Computed values

cubic SrF2 (Fm-3m), at 12 GPa by PET-OMAD-S (machine-learned potential) → mean atomic volume 14.0 Å³/atom; vs measured: SrF2 (Fm-3m) at ambient pressure: volume 15.54 Å³/atom (diffraction)
antifluorite magnesium stannide, +3% biaxial strain in the (001) plane by GGA-PBEsol → mean atomic volume 26.5 Å³/atom; vs measured: unstrained Mg2Sn (Fm-3m): volume 25.80 Å³/atom (diffraction)
LaNi<sub>2</sub>Si<sub>2</sub> (#139) by GGA-PBEsol → mean atomic volume 15.9 Å³/atom
CdO (Fm-3m) by SevenNet-0 (machine-learned potential) → mean atomic volume 13.7 Å³/atom; vs measured: volume 12.94 Å³/atom (diffraction)
AlBaGeH (#156), -1% biaxial strain in the (0001) plane by CHGNet 0.3.0+D3(BJ) (machine-learned potential) → mean atomic volume 20.7 Å³/atom; vs measured: unstrained AlBaGeH (P3m1): volume 21.32 Å³/atom (300 K, diffraction)
AgAuSn2 (P-3m1) by GGA-PBE → mean atomic volume 23.9 Å³/atom
B1 potassium fluoride by r2SCAN+rVV10 → mean atomic volume 18.4 Å³/atom; vs measured: volume 19.11 Å³/atom (diffraction)
AlB2-type tantalum diboride (#191), -2.4% uniaxial strain along [11-20] by r²SCAN → mean atomic volume 9.0 Å³/atom; vs measured: unstrained TaB2 (P6/mmm): volume 8.93 Å³/atom (diffraction)
zinc-blende cadmium selenide (#216), +0.5% biaxial strain in the (001) plane by PET-OMAD-S (machine-learned potential) → mean atomic volume 28.2 Å³/atom; vs measured: unstrained CdSe (P63mc): volume 28.05 Å³/atom (diffraction)
lanthanum oxychloride (#129) by GGA-PBEsol → mean atomic volume 18.9 Å³/atom; vs measured: volume 19.46 Å³/atom (diffraction)
ordered GaP<sub>0.5</sub>As<sub>0.5</sub> (#166) by GGA-PBEsol → mean atomic volume 17.6 Å³/atom
B1 lithium chloride by WC → mean atomic volume 16.4 Å³/atom; vs measured: volume 17.00 Å³/atom (diffraction)
AlCdInO<sub>4</sub> (#160) by RPBE → mean atomic volume 13.2 Å³/atom
ordered Hf<sub>0.25</sub>Zr<sub>0.75</sub>N (#187) by r²SCAN → mean atomic volume 11.9 Å³/atom
kotulskite (palladium monotelluride) (#194) by PET-MAD-S 1.6 (machine-learned potential) → mean atomic volume 21.9 Å³/atom; vs measured: volume 21.17 Å³/atom (diffraction)
D03 AlCu<sub>3</sub>, at 5 GPa by PET-MAD-S 1.6 (machine-learned potential) → mean atomic volume 11.6 Å³/atom
fluorite-type AuGa<sub>2</sub>, -1.5% biaxial strain in the (001) plane by r²SCAN → mean atomic volume 18.8 Å³/atom; vs measured: unstrained AuGa2 (Fm-3m): volume 18.57 Å³/atom (diffraction)
Nb<sub>2</sub>TaW (#216) by r²SCAN → mean atomic volume 17.4 Å³/atom
α-quartz silicon dioxide (#152), -1% biaxial strain in the (0001) plane by GGA-PBEsol → mean atomic volume 12.7 Å³/atom; vs measured: unstrained SiO2 (P3221): volume 12.54 Å³/atom (diffraction)
L10 PdPt by PET-OMAD-S (machine-learned potential) → mean atomic volume 14.7 Å³/atom
zinc(II) oxide (#36) by PET-OMAD-S (machine-learned potential) → mean atomic volume 11.8 Å³/atom; vs measured: ZnO (P63mc): volume 11.90 Å³/atom (293 K, diffraction)
rock-salt scandium mononitride (#225) by r²SCAN → mean atomic volume 11.5 Å³/atom; vs measured: volume 10.94 Å³/atom (diffraction)
AlBN<sub>2</sub> (#115) by PET-OMAD-S (machine-learned potential) → mean atomic volume 8.1 Å³/atom
rock-salt CaS (Fm-3m), +0.8% biaxial strain in the (111) plane by GGA-PBEsol → mean atomic volume 22.6 Å³/atom; vs measured: unstrained CaS (Fm-3m): volume 23.03 Å³/atom (diffraction)